First-principles data

CuK2CsO2 [I4/mmm]
functional: r²SCAN
nearest neighbours (Cu–O): 1.78 Å
nearest neighbours (K–O): 2.71 Å
nearest neighbours (Cs–O): 3.05 Å

Hf2Pd3Au [P4mm]
functional: r²SCAN
mean Bader basin volume (Hf): 12.8 Å³
mean Bader basin volume (Pd): 18.8 Å³
mean Bader basin volume (Au): 20.9 Å³

GaSiAsSe [P3m1]
functional: r2SCAN+rVV10
electron mass (in the ab plane): 0.42 m_e
electron mass (along c): 0.34 m_e

monoclinic Cr5Te8 [C2/m]
functional: r2SCAN+rVV10
net magnetic moment: 1.12 μB/atom
experiment: CrTe1.6 (alloy, C2/m): saturation moment per atom 0.9231 μB (saturation magnetization)

BaCo2Ga2 [Fddd]
functional: r²SCAN
formation energy: -0.10 eV/atom

Al10Ru2Pr [Cmcm]
functional: r²SCAN
states at the Fermi level: 0.22 per eV per atom

Sn2Tl2S5 [C2/c]
functional: r2SCAN+rVV10
energy above hull: 10 meV/atom
cohesive energy: 3.51 eV/atom
density: 5.73 g/cm³
formation energy with spin-orbit coupling: -0.472 eV/atom
experiment: density 5.73 g/cm³ (monoclinic, calculated from lattice parameters, X-ray)

Ga2Mg3Ca [Immm]
functional: r²SCAN
states at the Fermi level: 0.29 per eV per atom

GaSb [R-3m]
functional: r2SCAN+rVV10 shifted to the HSE06 gap
theoretical onset above band gap: 0.36 eV
onset of direct absorption at 10 per μm: 1.68 eV
direct absorption at 589 nm: 44 per μm
efficiency of an ideal solar cell 0.5 μm thick by direct absorption: 11.7 %

Ga2Ru2BaC [P4/mmm]
functional: r²SCAN
quadrupole coupling size (Ru): 39.1 MHz
highest NQR line (Ru): 10.9 MHz
field gradient Vzz (Ga): -0.84 ×10²¹ V/m²
field gradient's asymmetry (Ga): 0.00
quadrupole coupling size (Ga): 3.46 MHz
highest NQR line (Ga): 1.73 MHz

CsCd4As3 [P4/mmm]
functional: r2SCAN+rVV10 shifted to the HSE06 gap
theoretical onset above band gap: 0.08 eV
onset of direct absorption at 10 per μm: 1.79 eV
direct absorption at 589 nm: 15 per μm
efficiency of an ideal solar cell 0.5 μm thick by direct absorption: 25.5 %

BiSnLa4Se2 [P2/m]
functional: r2SCAN+rVV10
theoretical band gap with spin-orbit coupling: 0.00 eV

ZnB12H12 [P-1]
functional: r2SCAN+rVV10 shifted to the HSE06 gap
refractive index at long wavelengths: 1.84
electronic permittivity: 3.40
refractive index at 589 nm: 1.87
birefringence at long wavelengths: 0.110
birefringence at 589 nm: 0.121
Abbe number: 40

Al3ZnIr4 [R-3m]
functional: r²SCAN
mean Bader charge (Ir): -1.87 e
mean Bader charge (Zn): 0.64 e
mean Bader charge (Al): 2.28 e

Co3FeMn4 [Immm]
functional: r²SCAN
resistivity times mean free path along worst axis: 231 ×10⁻¹⁶ Ω m²

UK2Cl8 [C2/m]
functional: HSE06
theoretical least direct gap: 1.51 eV
theoretical band gap with spin-orbit coupling: 1.24 eV
theoretical least direct gap with spin-orbit coupling: 1.27 eV

Sr2GeAsN [P21/m]
functional: r²SCAN
nearest neighbours (Ge–N): 1.85 Å
nearest neighbours (Sr–N): 2.45 Å
nearest neighbours (Ge–As): 2.61 Å

Y2Mn2C3 [C2/m]
functional: r²SCAN
nearest neighbours (Mn–C): 1.83 Å
nearest neighbours (Y–C): 2.44 Å

GeIrS3 [P2_1/m]
functional: r2SCAN+rVV10
formation energy: -0.39 eV/atom

KMg(SO4)2 [P-1]
functional: HSE06
theoretical band gap: 0.81 eV

Zn2Pd2Y [I4/mmm]
functional: r²SCAN
interband ε2 (3 eV): 8.2
interband ε2 (5 eV): 5.6

Au2SrAs4 [Fddd]
functional: r2SCAN+rVV10
states at Fermi level with spin-orbit coupling: 0.014 per eV per atom

Au3Ge4 [C2/m]
functional: r²SCAN
elastic constant (C46): 3.7 GPa

VSr2O4Cl [Pbcm]
functional: r²SCAN
mean Bader basin volume (Sr): 17.3 Å³
mean Bader basin volume (V): 7.4 Å³
mean Bader basin volume (O): 16.4 Å³
mean Bader basin volume (Cl): 32.9 Å³